* VSnSe4, sheet: PBE+rVV10L magnetic moment per atom 0.2 μB/atom
* Al2PAs (space group P3m1): PET-OMat-S+D3(BJ) (machine-learned potential) incompressibility 80 GPa
* MgZnO2 (space group R3m), +2.4% biaxial strain in (0001), no Poisson relaxation: GGA-PBEsol ε(0) 8
* PtPdNi2Ge4 (space group Pm), (001) plane strained biaxially by +1%: SevenNet-l3i5 (machine-learned potential) V/N 15 Å^3/atom
* GaBNAs (space group P3m1), pressurized to 1.5 GPa: DFT-LDA near-Fermi-level density of states (DOS, window half-width ≈ 0.2 eV) 0.197 states/eV per atom
* GaAlN2 (space group Pmn21): HSE06@PBE calculated band gap 4.3 eV
* hcp ruthenium, (0001) plane strained biaxially by +1%: CHGNet 0.3.0 (machine-learned potential) lowest optical phonon frequency at Γ (imaginary shown as negative) 90.96 cm^-1
* TiNi4Al (space group F-43m): GGA-PBEsol near-Fermi-level density of states (DOS, window half-width ≈ 0.2 eV) 0.862 states/eV per atom
* WMoS2Se2 (space group P3m1), (0001) plane strained biaxially by -1.2%: PBE+D3(BJ) strain perpendicular to the (0001) plane 0.442 %
* quartz (silica) (space group P3221): WC calculated minimum direct band gap 6.005 eV [lab value: SiO2 (P42/mnm): optical gap = 8.75 eV (single crystal, 290 K, optical absorption threshold)]
* La3TaO7 (space group Cmmm), (001) plane strained biaxially by -0.5%: GGA-PBE longest Ta–neighbour distance in the first coordination sphere 2.018 angstrom, strain perpendicular to the (001) plane 0.306 %
* Hg3S2Se (space group I-4m2): DFT-LDA V/N 26 Å^3/atom